With PET-OMAD-S (machine-learned potential), we obtain for Cd6SeSTe4 (C2) a bulk modulus of 50 GPa. With rSCAN, we obtain for RbYS2 (R3m) a computed band gap of 2.85 eV. As measured, RbYS2 (R-3m) has a band gap of 4.04 eV (doped, band edge in photoluminescence excitation). Calculations on sodium hydrosulfide (P2_1/m) with DFT-LDA yield a formation energy of -0.80 eV/atom. In experiments on NaHS (II, R-3m), the formation enthalpy is -56.5 kcal/mol. Calculations on CuPd2Zn (Fm-3m) with DFT-LDA yield a volume of 12.9 Å³/atom.